DFT results

formula & space group & system & method & remark & result & lab value \\
\hline
orthorhombic BeZnTe2 & Pmn2_1, #31 & +2.4% strain along the [001] axis, no transverse cell relaxation & PBEsol & - & strain energy per atom 3.662 meV/atom; uniaxial tensile stress (negative in compression) 1.951 GPa & - \\
trigonal AlSbSiS & P3m1, #156 & - & PBEsol+D3 & doubtful & hole conductivity effective mass (directional harmonic mean) 0.210 m_e & - \\
YSc3O8 & Cm & -1.6% biaxial strain in the (010) plane & HSE06 & - & calculated Eg 5.4 eV & - \\
HgBe4STe4 & R3m & - & HSEsol & - & me* 0.47 m_e & - \\
tetragonal MgZr2Ga & P4/mmm, #123 & - & PBEsol & - & density of states within about 0.2 eV of the Fermi energy 0.767 states/eV per atom; shear modulus (VRH average) 45.96 GPa; E_Hill 118.5 GPa; single-crystal elastic constant C11 143.7 GPa; single-crystal elastic constant C12 65.76 GPa; single-crystal elastic constant C13 74.07 GPa & - \\
orthorhombic MgTa2O6 & Amm2, #38 & - & HSE06 & - & mass per unit volume 5.188 g/cm^3; nearest-neighbor distance averaged over all atoms 1.864 angstrom; a 5.491 angstrom; b 5.516 angstrom; c-axis length 10.19 angstrom; mean distance between the Ta site and its first-shell neighbors 1.890 angstrom & - \\
cubic HfSi & Fm-3m, #225 & - & r2SCAN & without LO-TO splitting & maximum zone-center phonon frequency (no LO-TO splitting) 342 cm⁻¹ & - \\
MgGa2Se4 & P-42m & - & PBEsol & - & average volume per atom 25 Å³ per atom & - \\
CsBeAs & P63/mmc & - & PBEsol & doubtful & mean electronic dielectric constant ε∞ 8.390; n_avg (long-wavelength limit, mean over directions) 2.897 & - \\
rhombohedral Hf2NbMo3 & R-3m, #166 & - & HSE06 & - & density of states within about 0.2 eV of the Fermi energy 0.455 states/eV per atom & - \\
tetragonal CeOBr & P4/nmm, #129 & - & PBEsol & - & magnetization M 0.3 μ_B/atom & - \\
rhombohedral AgCuCl6 & R-3, #148 & - & HISS & doubtful: a missing or small moment may come from starting with too little spin, or none & lowest ω_opt(Γ) (< 0 if imaginary) -232.4 cm⁻¹ & - \\
ZrSn2S6 & R-3 & - & r²SCAN+D3(BJ) & - & a 6.368 angstrom; c-axis length 17.87 angstrom; mass per unit volume 4.136 g/cm^3; nearest-neighbor distance averaged over all atoms 2.568 angstrom & - \\
hexagonal ZnS & P6_3mc, #186 & under an applied pressure of 5 GPa & Stillinger-Weber (force field) & - & average volume per atom 19 Å³ per atom & ZnS (4-layer polytype, P63mc) at ambient pressure: volume = 19.81 Å³/atom (diffraction) \\
beta-Mg2Si & - & - & AM05 & - & average volume per atom 21 Å³ per atom & volume = 21.34 Å³/atom (diffraction) \\
monoclinic InGa3Sb4Se4 & Cm, #8 & - & r²SCAN+D3(BJ) & - & mass per unit volume 5.142 g/cm^3; nearest-neighbor distance averaged over all atoms 2.546 angstrom; a 12.84 angstrom; b 7.895 angstrom; c-axis length 8.402 angstrom; β (conventional cell) 121.3 deg & - \\
GeSiC2 & P-4m2 & at 2 GPa & r2SCAN & - & lowest ω_opt(Γ) (< 0 if imaginary) 297.7 cm⁻¹; average κL at 300 K 243.4 W m⁻¹ K⁻¹; κL perpendicular to c at 300 K 263.7 W m⁻¹ K⁻¹; κL along the c axis at 300 K 202.9 W m⁻¹ K⁻¹; mean phonon thermal conductivity κph at 300 K, excluding phonon-isotope scattering 378.2 W m⁻¹ K⁻¹ & - \\
tetragonal YAlO2S & P4mm, #99 & - & PBEsol & - & average volume per atom 14 Å³ per atom & - \\
cubic CdO & Fm-3m, #225 & uniaxial strain ε = -2.4% along [001] & HSE06 & - & calculated min. direct gap 2.279 eV; strain energy per atom 3.321 meV/atom; uniaxial tensile stress (negative in compression) -3.496 GPa & unstrained CdO (Fm-3m): smallest direct gap = 2.3 eV (approximate) \\
orthorhombic YPb2 & Cmcm, #63 & +0.75% isotropic strain within the (100) plane & HSE06 & - & density of states within about 0.2 eV of the Fermi energy 0.453 states/eV per atom & - \\
Pt2Pd3 & I4/mmm & +1.5% biaxial strain in the (110) plane & PBEsol & - & average volume per atom 15 Å³ per atom & - \\
orthorhombic Nb5Fe & Cmmm, #65 & - & r2SCAN & - & lowest ω_opt(Γ) (< 0 if imaginary) 150.9 cm⁻¹ & - \\
tetragonal Ti3RhMnCo & I4/mmm, #139 & - & MACE-MPA-0 (machine-learned potential) & - & average volume per atom 14 Å³ per atom & - \\
stannite-type Cu2ZnGeS4 & - & -1% isotropic strain within the (001) plane & HSE06 & - & average volume per atom 19 Å³ per atom & - \\